Calculated properties

Crystal	Space group	System	Functional	Remark	Result	lab value
FePt₂Pd	Pmmm	-	PET-OMat-S (machine-learned potential)	-	Hill shear modulus 92.11 GPa; VRH Young's modulus 195.4 GPa; VRH Poisson's ratio 0.061; vL (polycrystal) 3.495 km/s; polycrystalline shear wave velocity 2.390 km/s; Debye temperature (elastic) 320.0 K	-
AuIn₂	Pnma	biaxial ε∥ = -2%, (010) plane	SOGGA11	-	density of states within about 0.4 eV of the Fermi energy 0.378 states/eV per atom	-
PbHg₂ZnSe₄	Pm	-	DFT-PBEsol	-	formation enthalpy -0.3 eV/atom	-
CO (carbon monoxide)	Fm-3m	-	optPBE-vdW	-	compression modulus 163 GPa	CO (P63/mmc): bulk modulus = 1.338 GPa (single crystal, 67.6 K, adiabatic)
Sr₂SnH₈	C2/m	biaxial ε∥ = +2%, (001) plane	PET-OMAD-S (machine-learned potential)	-	mean atomic volume 15 Å3/atom	-
Fe₆CoPt₂Rh	P4mm	-	SevenNet-0 (machine-learned potential)	without LO-TO splitting	top zone-centre optical mode 269 cm⁻¹	-
Ac₂S₂Te	P-3m1	-	PET-OMat-S (machine-learned potential)	without LO-TO splitting	top zone-centre optical mode 235 cm⁻¹	-
CmCl₃	P6₃/m	[11-20]–[1-100] shear strain: +3.6%	DFT-HSE06	-	largest local magnetic moment (spin contribution) 6.782 Bohr magnetons	-
NiTiPt	Imma	at 4.5 GPa	DFT-PBEsol	-	mean atomic volume 14 Å3/atom	-
La₂Pd₂AlInGa₄	Pmm2	-	DFT-PBEsol	-	density of states within about 0.2 eV of the Fermi energy 0.466 states/eV per atom; Hill shear modulus 39.13 GPa; VRH Young's modulus 102.4 GPa; VRH Poisson's ratio 0.309; vL (polycrystal) 4.360 km/s; polycrystalline shear wave velocity 2.291 km/s	-
WSe₃O₁₂	C2	under uniaxial strain of -1% in the [001] direction	DFT-HSE06	-	theoretical electronic band gap 1.7 eV	-
C₄H₅N₃S	P-1	-	r2SCAN+D3(BJ)	-	mean atomic volume 10 Å3/atom	volume = 10.78 Å³/atom (113 K, diffraction)
Nb₁₅Co	Cmmm	under uniaxial strain of -0.8% in the [010] direction	GFN1-xTB (tight binding)	-	mean atomic volume 18 Å3/atom	-
WFe₂Zn	P4/mmm	-	HSE12	doubtful	mean atomic volume 14 Å3/atom	-
CrTi₂HfN₄	Cmmm	-	PET-OMat-S (machine-learned potential)	without LO-TO splitting	top zone-centre optical mode 615 cm⁻¹	-
BiV2F9	P321	-	DFT-HSE06	-	theoretical electronic band gap 3.2 eV	-
Pd₂Pb	P6₃/mmc	biaxial ε∥ = +1%, (0001) plane	DFT-r2SCAN	-	unit-cell parameter a 4.706 Å; c-axis length 5.709 Å; volumetric mass density 12.74 g/cm³; average nearest-neighbour interatomic distance 2.763 Å; minimum distance from Pd to its nearest neighbors 2.717 Å; first-shell Pd bond distance (max.) 3.069 Å	-
MoAu₄	I4/m	-	DFT-r2SCAN	-	mean atomic volume 17 Å3/atom	-
BeCdHgSe3	P3m1	-1% biaxial strain in the (0001) plane	DFT-r2SCAN	-	harmonic mean of the directional hole effective masses 0.218 m_e; E(ε) − E(0) 1.452 meV atom⁻¹; mean in-plane normal stress in the tension-positive convention -0.851 GPa	-
Zr₂CrN	P6₃/mmc	-	PET-OMat-S (machine-learned potential)	not the ground state	compression modulus 107 GPa	-
CdHgZn3Se5	Imm2	-	PBEsol+D3	-	theoretical electronic band gap 0.6 eV	-
Cd₅ZnSTe₅	Pmm2	-	TASK	-	harmonic mean of the directional hole effective masses 0.308 m_e	-
WCuAl	Imma	-	DFT-r2SCAN	-	mean atomic volume 13 Å3/atom	-
L21 Co₂FeSi	-	-	DFT-r2SCAN	-	net magnetic moment μ 1.5 μB per atom	saturation moment per atom = 1.5 μB (Heusler L2_1, low temperature magnetometry)